Computed values

ordered TiS0.8Se1.2 [Cm], ordering with Cm symmetry, 47% of pairs unlike | r2SCAN+D3(BJ) | theoretical density 4.496 g cm⁻³ | avg. NN distance r_NN 2.462 Å | a 13.29 Å | b 3.481 Å | unit cell dimension c 13.44 Å | angle between the a and c axes of the conventional cell 90.82 °
Cu2TlBSe4 [Ama2] | r²SCAN | theoretical density 6.459 g cm⁻³ | avg. NN distance r_NN 2.241 Å | a 7.779 Å | b 7.909 Å | unit cell dimension c 11.00 Å | average distance from the Tl site to its 4 nearest neighbors 2.667 Å
Sc2Bi2Sb2S9 [Cm] | r2SCAN+D3(BJ) | theoretical density 4.801 g cm⁻³ | avg. NN distance r_NN 2.591 Å | a 18.76 Å | b 3.821 Å | unit cell dimension c 13.01 Å | angle between the a and c axes of the conventional cell 129.5 °
Mg5Ag6Ga [Immm] | r²SCAN | theoretical density 6.562 g cm⁻³ | avg. NN distance r_NN 2.804 Å | a 4.639 Å | b 6.541 Å | unit cell dimension c 13.98 Å | average distance from the Ga site to its 14 nearest neighbors 3.015 Å
PbHg2SeTe2 [Cm] | r²SCAN | theoretical density 7.185 g cm⁻³ | avg. NN distance r_NN 2.796 Å | a 14.79 Å | b 4.567 Å | unit cell dimension c 6.828 Å | angle between the a and c axes of the conventional cell 109.2 °
LaOsSbO6 [P312] | GGA-PBEsol | theoretical density 7.227 g cm⁻³ | avg. NN distance r_NN 2.046 Å | a 5.351 Å | unit cell dimension c 5.068 Å
beta-Y2Si2O7 [C2/m] | HSE | theoretical density 4.014 g cm⁻³ | avg. NN distance r_NN 1.739 Å | a 6.863 Å | b 8.998 Å | unit cell dimension c 4.737 Å | angle between the a and c axes of the conventional cell 101.9 °; vs experiment: density 4.02 g/cm³ (β, theoretical (X-ray) density), a = 6.9, b = 8.98, c = 4.72 Å (on the paper's own axes)
Hf2Zr2SSe7 [P3m1] | rev-vdW-DF2 | theoretical density 6.309 g cm⁻³ | avg. NN distance r_NN 2.659 Å | a 3.736 Å | unit cell dimension c 24.48 Å | average distance from the Zr site to its 6 nearest neighbors 2.683 Å
MoFe5 [P-62m] | GGA-PBEsol | theoretical density 9.625 g cm⁻³ | avg. NN distance r_NN 2.435 Å | a 4.347 Å | unit cell dimension c 3.955 Å | average distance from the Fe site to its 12 nearest neighbors 2.476 Å
L21 ZrCo2Ga, under biaxial strain of -2% in the (001) plane | GGA-PBEsol | theoretical density 8.813 g cm⁻³ | avg. NN distance r_NN 2.575 Å | minimum first-shell distance around Co 2.575 Å | distance from Co to its farthest first-shell neighbor 2.575 Å | out-of-plane strain normal to (001) 2.471 %
IrNi2Ge4 [R-3m] | r²SCAN | theoretical density 9.415 g cm⁻³ | avg. NN distance r_NN 2.437 Å | a 3.774 Å | unit cell dimension c 25.75 Å | average distance from the Ir site to its 8 nearest neighbors 2.539 Å
TiSi3VC5 [P3m1] | r²SCAN | theoretical density 3.639 g cm⁻³ | avg. NN distance r_NN 1.905 Å | a 3.137 Å | unit cell dimension c 13.02 Å | average distance from the V site to its 4 nearest neighbors 1.944 Å
Ag5Sn [R32] | r²SCAN | theoretical density 9.980 g cm⁻³ | a 5.119 Å | unit cell dimension c 14.47 Å | average distance from the Ag site to its 12 nearest neighbors 2.955 Å
SrAuBi [P63/mmc] | r²SCAN | theoretical density 9.102 g cm⁻³ | avg. NN distance r_NN 3.056 Å | a 4.851 Å | unit cell dimension c 8.836 Å | average distance from the Sr site to its 12 nearest neighbors 3.567 Å; vs experiment: a = 4.792, c = 8.674 Å (295 K, X-ray diffraction)
Cu3AlGa2Te6 [Cm], Cm order with 33% unlike pairs | r²SCAN | theoretical density 5.620 g cm⁻³ | avg. NN distance r_NN 2.573 Å | a 7.370 Å | b 12.76 Å | unit cell dimension c 14.11 Å | angle between the a and c axes of the conventional cell 90.00 °
Sn2TiS2Se4 [P3m1] | r2SCAN+D3(BJ) | theoretical density 5.158 g cm⁻³ | avg. NN distance r_NN 2.610 Å | a 3.685 Å | unit cell dimension c 18.21 Å | average distance from the Sn site to its 6 nearest neighbors 2.625 Å
ordered Mg0.2Cd0.4Hg0.4Se [Imm2] | HSE | theoretical density 6.058 g cm⁻³ | avg. NN distance r_NN 2.640 Å
Cr3As2O8 [P-1] | HSE (remark: not the ground state) | theoretical density 4.195 g cm⁻³ | avg. NN distance r_NN 1.756 Å | a 5.166 Å | b 5.743 Å | unit cell dimension c 6.538 Å | average distance from the Cr site to its 4 nearest neighbors 2.027 Å
W3Ru3AgAl [Pmm2] | r²SCAN | theoretical density 13.67 g cm⁻³ | avg. NN distance r_NN 2.490 Å | a 4.949 Å | b 4.965 Å | unit cell dimension c 4.892 Å | mean first-shell distance at the W site 2.777 Å
GdNbSe4 [C2/c] | GGA-PBEsol | theoretical density 6.490 g cm⁻³ | avg. NN distance r_NN 2.577 Å | a 7.960 Å | b 14.02 Å | unit cell dimension c 6.360 Å | angle between the a and c axes of the conventional cell 125.3 °
MgZrBi [P4/nmm] | r²SCAN | theoretical density 7.369 g cm⁻³ | avg. NN distance r_NN 3.017 Å | a 4.399 Å | unit cell dimension c 7.556 Å | average distance from the Zr site to its 12 nearest neighbors 3.155 Å
CsMg3CdBi3 [Pmm2] | r²SCAN | theoretical density 5.784 g cm⁻³ | avg. NN distance r_NN 3.076 Å | a 4.805 Å | b 4.823 Å | unit cell dimension c 11.71 Å | mean first-shell distance at the Bi site 2.984 Å
C32H26P2O4 [P-1] | rVV10 | theoretical density 1.477 g cm⁻³ | avg. NN distance r_NN 1.195 Å | a 5.137 Å | b 8.966 Å | unit cell dimension c 14.14 Å | average distance from the P site to its 3 nearest neighbors 1.834 Å
MgZrCoIn [P4/nmm] | GGA-PBEsol | theoretical density 6.719 g cm⁻³ | avg. NN distance r_NN 2.746 Å
MnRu2Zn [R-3m] | r²SCAN | theoretical density 10.12 g cm⁻³ | avg. NN distance r_NN 2.574 Å | a 4.216 Å | unit cell dimension c 10.31 Å | average distance from the Ru site to its 8 nearest neighbors 2.580 Å
SnTiMoSe6 [P3m1] | r2SCAN+rVV10 | theoretical density 5.929 g cm⁻³ | avg. NN distance r_NN 2.599 Å | a 3.594 Å | average distance from the Ti site to its 6 nearest neighbors 2.563 Å
NaSbSe2 [R-3m] | GGA-PBEsol | theoretical density 4.953 g cm⁻³ | avg. NN distance r_NN 2.907 Å | a 4.089 Å | unit cell dimension c 21.02 Å | average distance from the Sb site to its 6 nearest neighbors 2.872 Å; vs experiment: NaSbSe2 (β, NaCl type, high-temperature modification, Fm-3m): density 4.73 g/cm³ (X-ray density)
Mn6Ga2C [Fm-3m] | GGA-PBEsol | theoretical density 7.851 g cm⁻³ | avg. NN distance r_NN 2.081 Å | a 7.411 Å | mean first-shell distance at the Mn site 1.926 Å
In8As3Sb5 [C222] | r²SCAN | theoretical density 7.045 g cm⁻³ | avg. NN distance r_NN 2.922 Å | a 3.216 Å | b 8.001 Å | unit cell dimension c 32.11 Å | average distance from the As site to its 4 nearest neighbors 2.841 Å
YInCl6 [C2/m] | r2SCAN+D3(BJ) | theoretical density 3.065 g cm⁻³ | avg. NN distance r_NN 2.559 Å | a 12.09 Å | b 11.44 Å | unit cell dimension c 6.638 Å | angle between the a and c axes of the conventional cell 100.4 °
rutile NbO2 [P42/mnm] | r²SCAN | theoretical density 5.873 g cm⁻³ | avg. NN distance r_NN 2.006 Å | a 4.943 Å | unit cell dimension c 2.891 Å | shortest Nb nearest-neighbor distance 2.006 Å; vs experiment: density 5.9 g/cm³ (rutile type), a = 4.846, c = 3.031 Å (rutile, high-temperature form)
HfSnSi4CGe5 [R3] | GGA-PBEsol | theoretical density 5.574 g cm⁻³ | avg. NN distance r_NN 2.248 Å | a 5.937 Å | unit cell dimension c 22.98 Å | average distance from the Hf site to its 4 nearest neighbors 2.672 Å